formula; space group; case; functional; result; observed
GaInAl2N4; P4/mmm; at 4 GPa; DFT-PBEsol; calculated energy gap 1.2 eV; -
α-titanium; -; -; DFT-r2SCAN; "density of states N(E) averaged over approximately EF ± 0.2 eV 0.906 states/eV per atom; Hill-averaged shear modulus GH 52.05 GPa; E_Hill 136.1 GPa; c11 187.2 GPa; c12 89.78 GPa; c13 77.02 GPa"; shear modulus 44 GPa, Young's modulus 103 GPa, C11 162.4 GPa (hcp, single crystal, 298 K), C12 92 GPa (hcp, single crystal, 298 K), C13 66 GPa (experimental value quoted from Landolt-Börnstein)
Pt6Ge2Si; P-6, #174; -2.4% (11-20) biaxial strain, out-of-plane dimension fixed; MACE-MPA-0 (machine-learned potential); "total energy per atom referenced to zero strain 24.27 meV atom⁻¹; avg. in-plane stress (+ = tension) -11.42 GPa"; -
ordered Sn0.5Ge0.25Si0.25O2; P2/m, #10; -3% isotropic strain within the (001) plane; MACE-MPA-0 (machine-learned potential); "total energy per atom referenced to zero strain 19.21 meV atom⁻¹; avg. in-plane stress (+ = tension) -9.628 GPa"; -
GeZrN2; P-6m2, #187; -; DFT-r2SCAN; cell volume per atom 13 A^3/atom; -
LaCrGe3; P63/mmc, #194; +1.5% isotropic strain within the (11-20) plane; PET-OMat-S (machine-learned potential); cell volume per atom 20 A^3/atom; unstrained LaCrGe3 (P63/mmc): volume 19.20 Å³/atom (295 K, diffraction)
AgCuO4; Amm2, #38; pressure: 2.5 GPa; DFT-PBEsol; calculated energy gap 0.0 eV; -
HfTi2TaSi4; Pmmm, #47; pressure: 12 GPa; LAK; density of states N(E) averaged over approximately EF ± 0.2 eV 0.482 states/eV per atom; -